Simulation summary

At the DFT (PBE) level, SrTi2ZrO6 (P4/mmm) (at 8 GPa) shows a theoretical band gap of 0.00 eV.
At the PBE+U level, PbFeF4 (I4/mcm, no. 140) shows a volume of 15.9 Å³/atom.
According to PBE+D3, GaAlAsSb (P3m1, no. 156) has a lowest optical phonon at the zone centre (negative if imaginary) of 46.71 cm⁻¹.
At the r2SCAN meta-GGA level, RuNi3GeSi3 (Pm, no. 6) shows a density of states within about 0.2 eV of the Fermi level of 0.219 states/eV per atom.
At the PET-OMat-S (machine-learned potential) level, Zr2VCN2 (P-3m1, no. 164) shows a lowest optical phonon at the zone centre (negative if imaginary) of 146.7 cm⁻¹.
According to PET-OMAD-S (machine-learned potential), a sheet of tungsten ditelluride (isotropic in-plane strain of +0.5%) has a lowest optical phonon at the zone centre (negative if imaginary) of 119.5 cm⁻¹.
At the r2SCAN meta-GGA level, a sheet of V2S3Se shows a lattice constant a of 3.224 Å, a lattice constant b of 5.582 Å, a mean distance to the nearest neighbour of 2.379 Å, a height between the outermost atoms of 3.124 Å, a shortest distance from V to its first shell of neighbours of 2.352 Å and a longest distance from V to its first shell of neighbours of 2.500 Å.
At the r2SCAN meta-GGA level, ordered AlAs0.5Sb0.5 (P3m1, no. 156) shows a volume of 26.1 Å³/atom.
At the optB88-vdW level, BaPbTi2O6 (I4mm, no. 107) ((001) plane strained biaxially by +1.6%, remaining dimensions unchanged) shows a theoretical band gap of 1.94 eV.
According to LAK, ordered In0.75Al0.25N (P3m1, no. 156) has a hole mass (harmonic mean over directions) of 0.308 m_e.
According to vdW-DF2, CuPt (P4/mmm, no. 123) (at p = 4.5 GPa) has a volume of 15.0 Å³/atom.
At the CHGNet 0.3.0 (machine-learned potential) level, ordered CdTe0.5Se0.5 (P-4m2, no. 115) shows a volume of 33.0 Å³/atom.
At the r2SCAN meta-GGA level, HfNbC2 (P4/mmm, no. 123) shows a volume of 11.9 Å³/atom.
At the DFT-LDA level, InGaO3 (Cm, no. 8) (remark: doubtful: it includes the strain energy of another functional's geometry) shows a formation energy of -1.95 eV/atom.
According to DFT (PBEsol), rock-salt PbSe (Fm-3m) has a Poisson's ratio (Hill average) of 0.263, a longitudinal speed of sound in a polycrystal of 3.358 km/s, a transverse speed of sound in a polycrystal of 1.904 km/s and an elastic Debye temperature of 206.5 K. Experiment gives it a Poisson's ratio of 0.291 (isotropic average of measured elastic constants), a longitudinal speed of sound of 3.2 km/s (300 K, ultrasonic pulse-echo), a transverse speed of sound of 1.75 km/s (300 K, ultrasonic pulse-echo) and a Debye temperature of 153 K (rock salt, ceramic, calorimetric, low-temperature heat capacity).
At the DFT (PBEsol) level, CsNaMgSe2 (P-4m2, no. 115) shows a hole mass (harmonic mean over directions) of 1.236 m_e.
According to r2SCAN meta-GGA, AcN (P63mc) (+1.5% biaxial strain in the (0001) plane) has a lowest optical phonon at the zone centre (negative if imaginary) of 70.56 cm⁻¹.
According to LDA+SOC, sodium sulfide (P42/mnm, no. 136) (remark: doubtful) has a hole mass (harmonic mean over directions) of 0.943 m_e.
At the WC level, wurtzite cadmium sulfide ([11-20] axis strained by -2.4%, remaining dimensions unchanged) shows a theoretical band gap of 1.26 eV. Experimentally, unstrained CdS (wurtzite, P63mc) has a band gap of 2.5 eV.
At the DFT (PBEsol) level, Na2PdC2 (P-3m1, no. 164) (+2.4% isotropic strain within the (0001) plane) (remark: doubtful) shows a static dielectric constant of 13.2.
According to EAM (force field), Fe2Pt3Ni3 (P-4m2, no. 115) has a volume of 12.2 Å³/atom.
At the PBE0 level, SnSiO4 (I41md) shows a theoretical band gap of 4.69 eV.
At the GW (G₀W₀@PBE) level, ordered Si0.5Ge0.5 (Imm2, no. 44) shows a theoretical band gap of 1.02 eV. As measured, Si0.5Ge0.5 (alloy, amorphous) has an optical gap of 1.43 eV (film, hydrogenated a-Si,Ge:H, about 50 at.% Ge, magnetron sputtered, Tauc plot).
At the GFN1-xTB (tight binding) level, ordered Sn0.1Si0.4Ge0.5 (R3m, no. 160) (+1.6% [0001] uniaxial strain) shows an energy relative to the unstrained cell of 2.132 meV/atom and a uniaxial stress, positive in tension of 1.725 GPa.